Calculated properties

crystal & space group & system & method & remark & mean atomic volume [A^3/atom] & experiment \\
\hline
aktashite (Hg$_3$Cu$_6$As$_4$S$_{12}$) & - & uniaxially strained by -2% along [0001] & DFT (PBEsol) & - & 19.7 & unstrained Hg3Cu6As4S12 (R3): volume 20.43 Å³/atom (diffraction) \\
monoclinic HfO2 & P21/c & +1.2% biaxial strain in the (001) plane & PET-MAD-S 1.6 (machine-learned potential) & - & 11.7 & unstrained HfO2 (P21/c): volume 11.53 Å³/atom (diffraction) \\
Al$_2$GaInP$_4$ & Pmm2 & - & GFN1-xTB (tight binding) & - & 22.7 & - \\
NbTa$_3$C$_4$ & Pmmm & - & PET-OMat-S (machine-learned potential) & - & 11.3 & - \\
Sb$_2$Se$_3$ & Pnma & uniaxially strained by -1.5% along [001] & CHGNet 0.3.0+D3(BJ) (machine-learned potential) & - & 24.5 & unstrained Sb2Se3 (Pnma): volume 27.09 Å³/atom (diffraction) \\
RuVO3 & R3c & - & DFT (PBE) & not the ground state & 10.1 & - \\
TiN & - & (001) plane strained biaxially by +1.5% & DFT (PBE) & - & 9.8 & unstrained TiN (Fm-3m): volume 9.51 Å³/atom (diffraction) \\
TiZrPb$_2$O$_6$ & Pmm2 & - & SevenNet-l3i5 (machine-learned potential) & - & 14.5 & - \\
Rb$_5$PH$_2$ & P4/mmm & - & PBE+D3 & - & 38.5 & - \\
monoclinic TaLaO$_4$ & P2$_1$/c & uniaxially strained by -0.75% along [100] & PET-OMat-S (machine-learned potential) & - & 13.9 & unstrained TaLaO4 (P21/c): volume 13.59 Å³/atom (diffraction) \\
beta-AlGaO$_3$ & - & (010) plane strained biaxially by +1.2% & DFT (PBE) & - & 10.4 & - \\
In2Ga3As5 & R3m & - & SevenNet-l3i5 (machine-learned potential) & - & 26.1 & - \\